Computed values

| compound | symmetry | case | theory | remark | result | experiment |
|---|---|---|---|---|---|---|
| Pb3 S2 Se3 Sn2 | R3m | - | MS0 | doubtful: the gap is so narrow that the bands may be crossed or inverted | computed band gap Eg 0.1 eV | - |
| Al1 Au6 Pd2 | C2/m | - | PBEsol | - | density of states within about 0.2 eV of the Fermi energy 0.311 states/eV per atom | - |
| C1 La6 Sb2 (111) | Fm-3m | film 17.3 angstroms in thickness | r2SCAN+D3(BJ) | - | electron work function 2.8 eV | - |
| O4 Sn2 Ti1 | P42/mbc | H at the O position (next to 1 Sn and 2 Ti), sublattice concentration 1/16 | HSE06 | doubtful | computed maximum gap around the Fermi energy 1.339 eV | undoped O4 Sn2 Ti1 (P42/mbc): band gap = 1.5 eV (powder, surface photovoltage spectroscopy) |